Computed values

SevenNet-l3i5 (machine-learned potential) run on monoclinic Gd2O3 finished: formation energy per atom = -3.45 eV per atom; vs measured: formation enthalpy = -1819.6 kJ/mol (monoclinic, 298 K)
PET-OMat-S (machine-learned potential) run on triclinic CuWO4 (P-1), +2.4% biaxial strain in the (001) plane finished: V/N = 12.1 A^3/atom; vs measured: unstrained CuWO4 (P-1): volume = 11.10 Å³/atom (diffraction)
r²SCAN+rVV10 run on C14H14NiO16 (P-1) finished: calculated E_g = 1.94 eV
HSE06+D3 run on CO2 (Pa-3), -1.5% uniaxial strain along [110] finished: V/N = 15.2 A^3/atom; vs measured: unstrained CO2 (Pa-3): volume = 14.82 Å³/atom (150 K, diffraction)
LAK run on Mn2NiIn3 (P4/mmm) finished: DOS within ~0.2 eV of E_F = 0.494 states/eV per atom, spin polarization around the Fermi energy = -35.40 %, highest spin moment of any atom = 3.625 μB
PET-OMat-S (machine-learned potential) run on Co4Pt3Ni3 (P3m1) finished: isotropic shear modulus μ (Hill approximation) = 78.59 GPa, modulus of elasticity (Hill average) = 209.2 GPa, second-order elastic constant C11 = 360.1 GPa, second-order elastic constant C12 = 155.3 GPa, second-order elastic constant C13 = 126.6 GPa, second-order elastic constant C33 = 327.8 GPa
r²SCAN run on MnTiVO4 (Cm), -0.8% biaxial strain in the (010) plane finished: spin polarization around the Fermi energy = -19.59 %, highest spin moment of any atom = 4.350 μB
SevenNet-l3i5 (machine-learned potential) run on ScZrNi4Al2 (P-6m2) finished: second-order elastic constant C44 = 44.43 GPa, Poisson's ratio (Voigt–Reuss–Hill average) = 0.354, longitudinal wave speed c_L in a polycrystal = 5.859 km s⁻¹, v_t (polycrystal) = 2.788 km s⁻¹, Debye temperature Θ_D from the average sound velocity = 381.4 K